Calculated properties

| Crystal | Symmetry | System | Method | Remark | Result | lab value |
|---|---|---|---|---|---|---|
| orthorhombic HgZn₂S₃ | Fdd2 | - | Stillinger-Weber (force field) | - | lowest optical phonon at the zone centre (negative if imaginary) 43.50 cm⁻¹ | - |
| V3Ru2Fe2 | R-3m | (0001) surface, 17.7 Å film | r2SCAN+rVV10 | doubtful | calculated band gap 0.0 eV | - |
| lacunar spinel Ti₄GaS₈ | - | bromine incorporated on the sulfur sublattice (3-fold site), 3.12% Br substitution | DFT (PBEsol) | - | density of states within about 0.4 eV of the Fermi level 0.640 states/eV per atom | - |
| cubic CrNi₃S₄ | P-43m | neutral boron interstitial, calculated in a cell of 32 atoms | PBEsol+DMFT | - | largest lasting moment of a d shell in the paramagnet 0.239 μB; largest instantaneous moment of a d shell 1.920 μB | - |
| Mg2Pd4AuBi | R-3m | (11-20) surface, 9.1 Å film | hybrid DFT (HSE06) | doubtful: it includes the strain energy of another functional's geometry | surface energy 0.9 J/m² | - |
| In5P3S3 | Pm | Tl substituting for In (next to 1 P and 3 S), 1 in 15 | DFT (r2SCAN) | - | substitution energy 1.3 eV | - |
| Mo2SSe2Te | - | neutral Mo vacancy (next to 2 S, 2 Se and 2 Te) in a sheet, 36-atom cell, from the pure elements | r2SCAN+SOC | doubtful: it includes the strain energy of another functional's geometry | formation energy 5.4 eV | - |
| tetragonal YNiP₂ | I-4m2 | (100)-oriented surface, thickness t = 7.5 Å | hybrid DFT (HSE06) | doubtful: it includes the strain energy of another functional's geometry | surface energy 1.7 J/m² | - |
| rhombohedral BaSrMgPd | R3m | - | DFT (PBEsol) | - | density of states within about 0.2 eV of the Fermi level 0.704 states/eV per atom; shear modulus (Hill average) 5.60 GPa; Young's modulus (Hill average) 15.32 GPa; elastic constant C11 35.32 GPa; elastic constant C12 25.99 GPa; elastic constant C13 10.40 GPa | - |
| orthorhombic Co₂RhNiAgAl₅ | Amm2 | - | DFT (r2SCAN) | - | mean distance from Ag to its 8 nearest neighbours 2.644 Å | - |
| monoclinic Hf₃TaS₂Se₆ | P2/m | neutral selenium-on-sulfur antisite, 36-atom cell, μ_i = μ_i(pure element) | r2SCAN+D3(BJ) | - | formation energy 0.5 eV | - |
| La3VAlS7 | P63 | neutral Al-on-La antisite, 24-atom cell, from the pure elements | r2SCAN+rVV10 | not the ground state; doubtful: it includes the strain energy of another functional's geometry | formation energy 4.9 eV | - |
| orthorhombic MnCr₂WO₈ | Cmmm | - | DFT (PBEsol) | - | magnetic moment 0.7 μB per atom | - |
| L10 NiFe | - | - | r2SCAN+rVV10 | - | volume 11 Å³ per atom | volume = 11.49 Å³/atom (diffraction) |
| triclinic Hf₂Ta₂C₃ | P-1 | - | hybrid DFT (HSE06) | - | density of states within about 0.4 eV of the Fermi level 0.225 states/eV per atom | - |
| orthorhombic Ag₄Cd₂SnPbTe₈ | Amm2 | - | SevenNet-l3i5 (machine-learned potential) | - | transverse speed of sound in a polycrystal 1.273 km/s; elastic Debye temperature 129.8 K | - |